DFT results

## orthorhombic AlB3As4 [Imm2]
GFN1-xTB (tight binding) results
remark: doubtful: it relaxed to a cell whose proportions differ from the given one's by over 8%
volume: 17 Å³ per atom

## orthorhombic ZrSi2O6 [C222]
PET-OMAD-S (machine-learned potential) results
volume: 17 Å³ per atom

## monoclinic CrTiCN [Cm]
DFT-PBEsol results
shortest distance from N to its first shell of neighbours: 2.081 Å
longest distance from N to its first shell of neighbours: 2.101 Å

## bulk Janus 3R-MoSSe, (0001) plane strained biaxially by +2%
PBE+D3(BJ) results
static permittivity: 15

## orthorhombic Ta2Nb4AsP5 [Imm2]
DFT-r2SCAN results
lattice constant a: 3.345 Å
lattice constant b: 3.354 Å
lattice constant c: 34.55 Å
density: 8.253 g/cm³
mean distance to the nearest neighbour: 2.541 Å
shortest distance from Ta to its first shell of neighbours: 2.521 Å

## tetragonal ordered Sc0.5In0.5N [P4/mmm], -0.5% [110] uniaxial strain
DFT-r2SCAN results
lowest optical phonon at the zone centre (negative if imaginary): 159.3 cm⁻¹

## CoPd [R-3m], at 4.5 GPa
DFT-r2SCAN results
density of states within about 0.2 eV of the Fermi level: 0.966 states/eV per atom
mean Fermi velocity: 3.971 10⁵ m/s
spin polarisation near the Fermi level: -74.31 %
largest spin moment on one atom: 2.045 μB
experiment: Co0.5Pd0.5 (alloy, Fm-3m) at ambient pressure: ordered moment = 1.97 μB (for Co, magnetic diffuse neutron scattering)

## tetragonal AuLi2AsTe4 [P-42m]
SevenNet-l3i5 (machine-learned potential) results
energy of formation: -0.3 eV per atom

## GdRuSi3 [Pm-3m]
PBE+U results
calculated gap between filled and empty bands at the mesh's k-points, which can be wider than the band gap (0 if under 0.1 eV): 0.00 eV

## trigonal Bi6TeSe5 [P3m1], (0001) plane strained biaxially by +1%
PBE+D3(BJ) results
lattice constant a: 4.295 Å
lattice constant c: 22.60 Å
density: 8.171 g/cm³
mean distance to the nearest neighbour: 2.975 Å
shortest distance from Te to its first shell of neighbours: 3.060 Å
longest distance from Te to its first shell of neighbours: 3.060 Å

## Zn3SSeTe [P3m1]
DFT-PBEsol results
volume: 23 Å³ per atom

## rock-salt RbI [Fm-3m]
rSCAN results
volume: 51 Å³ per atom
experiment: volume = 49.21 Å³/atom (diffraction)

## tetragonal ordered AgCl0.5Br0.5 [P4/nmm]
GFN1-xTB (tight binding) results
remark: without LO-TO splitting
top optical phonon: 200 cm⁻¹

## orthorhombic TiSiO4 [C222_1], lattice parameters set to GeSiO4 values
RPBE results
mean electron mass: 2.62 electron masses

## zinc blende BP, +1.5% [111] uniaxial strain
DFT-r2SCAN results
lowest optical phonon at the zone centre (negative if imaginary): 794.9 cm⁻¹

## hexagonal TiC [P6_3mc]
PET-OMat-S (machine-learned potential) results
volume: 12 Å³ per atom
experiment: TiC (Fm-3m): volume = 10.13 Å³/atom (diffraction)

## monoclinic LaYNb2O8 [C2]
MS2 results
calculated smallest direct gap: 3.967 eV

## zinc blende VN
TPSS results
net moment: 0.5 μB per atom

## cubic NbIr3 [Pm-3m]
DFT-PBE results
volume: 15 Å³ per atom
experiment: volume = 14.75 Å³/atom (diffraction)

## Ba2AlNbO6 [P4/mmm], at 7.5 GPa
HSEsol results
calculated band gap: 1.5 eV

## CdHgSe2 [R3m]
DFT-r2SCAN results
density: 6.673 g/cm³
mean distance to the nearest neighbour: 2.666 Å
lattice constant a: 4.364 Å
lattice constant c: 21.32 Å
shortest distance from Hg to another atom: 2.677 Å

## trigonal LiGaS2 [P-3m1], (0001) plane strained biaxially by +3%
DFT-PBEsol results
static permittivity: 24

## Ge2SSe [P21/m], -1.5% uniaxial strain along [010]
GW (G0W0 from PBE) results
calculated smallest direct gap: 1.333 eV
experiment: unstrained Ge2SSe (alloy, Pnma): smallest direct gap = 1.38 eV (polarised absorption and photoreflectance)

## rhombohedral Sb2STe2 [R3m], +1% (0001) biaxial strain, out-of-plane dimension fixed
PET-MAD-S 1.6+D3(BJ) (machine-learned potential) results
remark: without LO-TO splitting
top optical phonon: 231 cm⁻¹